First-principles data

compound & symmetry & case & theory & remark & computed bandgap energy [eV] & expt. \\
\hline
Cu2ZnSiSSe3 & Cm & biaxial ε∥ = +0.8%, (001) plane & HSE06 & - & 1.73 & - \\
ordered ZnS0.6Te0.4 & C2 & uniaxial strain ε = +1.5% along [010] & r2SCAN+SOC & - & 1.82 & - \\
Sr2ZnAsBi & P2_1/m & keeping the Sr2ZnPBi lattice & r2SCAN+D3(BJ) & - & 0.53 & - \\
SrLuAgS3 & Cmcm & - & r2SCAN+D4 & - & 2.14 & - \\
Si5C2Ge2Sn & R3m & - & HSE06 & - & 0.00 & - \\
m-lanthanum orthoniobate & - & uniaxial strain ε = -0.8% along [001] & r2SCAN+rVV10+SOC & - & 4.25 & unstrained LaNbO4 (monoclinic fergusonite, C2/c): band gap = 4.35 eV (powder, UV-vis diffuse reflectance) \\
Rb2OsO2F4 & C2/m & +0.75% shear strain between [010] and [100] & HISS & - & 4.19 & - \\
ordered TiSi0.75Ge0.25 & C2/m & - & HSE06 & - & 0.00 & - \\
Bi3S3Se2 & I4/mmm & - & HSE06+D3(BJ) & - & 0.00 & - \\
Y2IrSi & Amm2 & uniaxial strain ε = +1% along [001] & r2SCAN & - & 0.00 & - \\
Sc2AgC & R-3m & - & HSE06 & - & 0.00 & - \\
BaGaAlSe4 & P4/nbm & - & optPBE-vdW & - & 1.79 & - \\
HfTi2SnC4 & P3m1 & - & HISS+SOC & - & 1.64 & - \\
MnGaAl & P4_2/mmc & - & PBEsol+SOC & - & 0.00 & - \\
CaSc2Ru & P4/mmm & - & optB88-vdW & - & 0.00 & - \\
CdZnSc4O8 & F-43m & - & HSE06 & - & 4.79 & - \\
PtHg5 & Cmmm & - & HSE06 & doubtful: it relaxed to a cell whose proportions differ from the given one's by over 8% & 0.00 & - \\
La2PdSi & Amm2 & keeping the La2CuSi lattice & HISS+SOC & - & 0.00 & - \\
Heusler TiNi2In & - & - & OFR2 & - & 0.00 & - \\
Ti4CoNi7 & P2/m & - & HSE06 & - & 0.00 & - \\
AuCu & I4_1/amd & - & MS0 & - & 0.00 & - \\
SiAsH & P3m1 & keeping the SiPH lattice & DD-PBE0 & - & 2.31 & - \\
Sn2TaSe4Te2 & P3m1 & - & r2SCAN+rVV10 & - & 0.00 & - \\
BaHfP2O8 & C2/m & - & r2SCAN & - & 5.62 & - \\
WMo2Cr & F-43m & biaxial ε∥ = -2.25%, (001) plane & sX-LDA & - & 0.00 & - \\
eta-Ti3N2 & R-3m & at 4.5 GPa & HSE06 & - & 0.00 & - \\
TiIr2In & I4/mmm & on the lattice of HfIr2In & PBEsol+DMFT & - & 0.00 & - \\
Y4Ga2Al & R-3m & keeping the Ca4Ga2Al lattice & PBEsol & - & 0.00 & - \\
Hf2TiVN & P4/mmm & on the lattice of Hf2TiTaN & HSE06 & - & 0.00 & - \\
MoAl7 & P2/m & - & HSE06 & - & 0.00 & - \\
Pd3Ga2B & Pmm2 & - & HSE06 & - & 0.00 & - \\
SrMg2P2 & P-3m1 & - & HSE06 & - & 2.14 & - \\